Compound & Space group & Theory & Result & measured \\
\hline
Fe2P-type GePd2 & - & r2SCAN0 & a-axis length 6.638 angstrom; c 3.470 angstrom & a = 6.712, c = 3.408 Å (Fe2P type) \\
neodymium telluride (Nd2Te3) & Pnma & DFT (r2SCAN) & a-axis length 12.353 angstrom; unit cell dimension b 4.438 angstrom; c 12.070 angstrom & a = 12.186, b = 4.387, c = 11.869 Å (153 K, diffraction, on the paper's own axes) \\
L21 Co2GaV & - & r2SCAN0 & a-axis length 5.852 angstrom & a = 5.779 Å (Heusler) \\
B3KO9Zn4 & P2/c & r2SCAN+D4 & a-axis length 6.845 angstrom; unit cell dimension b 4.981 angstrom; c 12.406 angstrom; unit-cell angle β 92.16 degrees & - \\
antifluorite Mg2Sn & Fm-3m & SCAN & a-axis length 6.724 angstrom & a = 6.77 Å (fluorite type) \\
Cs2CdGe3S8 & P212121 & DFT (r2SCAN) & a-axis length 7.496 angstrom; unit cell dimension b 12.982 angstrom; c 17.227 angstrom & a = 7.419, b = 12.51, c = 17.084 Å (293 K, diffraction, on the paper's own axes) \\
terbium iron garnet (Fe5O12Tb3) & - & optB88-vdW & a-axis length 12.395 angstrom & a = 12.45 Å (garnet) \\
FeB-type HfSi & - & BEEF-vdW & a-axis length 6.894 angstrom; unit cell dimension b 3.782 angstrom; c 5.243 angstrom & a = 6.889, b = 3.772, c = 5.223 Å (diffraction, on the paper's own axes) \\
beta-NbPt3 & - & PBE0 & a-axis length 4.881 angstrom; unit cell dimension b 5.548 angstrom; c 9.312 angstrom; unit-cell angle β 100.74 degrees & b = 5.537 Å (on the paper's own axes) \\
cubic double perovskite Ba2O6WZn & - & r2SCAN+D3 & a-axis length 8.100 angstrom & a = 8.116 Å \\
orthorhombic N2SiZn & - & AM05 & a-axis length 5.239 angstrom; unit cell dimension b 6.238 angstrom; c 5.025 angstrom & a = 5.246, b = 6.28, c = 5.022 Å (powder XRD, on the paper's own axes) \\
marcasite-type RuSb2 & Pnnm & DFT-LDA & a-axis length 5.916 angstrom; unit cell dimension b 6.621 angstrom; c 3.158 angstrom & a = 5.951, b = 6.674, c = 3.179 Å (diffraction, on the paper's own axes) \\
C14 ScFe2 & P63/mmc & DFT-LDA & a-axis length 4.745 angstrom; c 7.792 angstrom & a = 4.954, c = 8.104 Å (powder, energy-dispersive XRD at zero pressure) \\
ilmenite NaBiO3 & R-3 & DFT (PBEsol) & a-axis length 5.603 angstrom; c 16.050 angstrom & a = 5.56, c = 16.02 Å (diffraction) \\
cubic Laves phase Al2Ce & - & SCAN & a-axis length 7.937 angstrom & a = 8.04 Å (C15 (Cu2Mg type)) \\
Bi2Ge3O9 & P6_3/m & r2SCAN+rVV10 & a-axis length 6.953 angstrom; c 9.804 angstrom & a = 7.006, c = 9.786 Å (diffraction) \\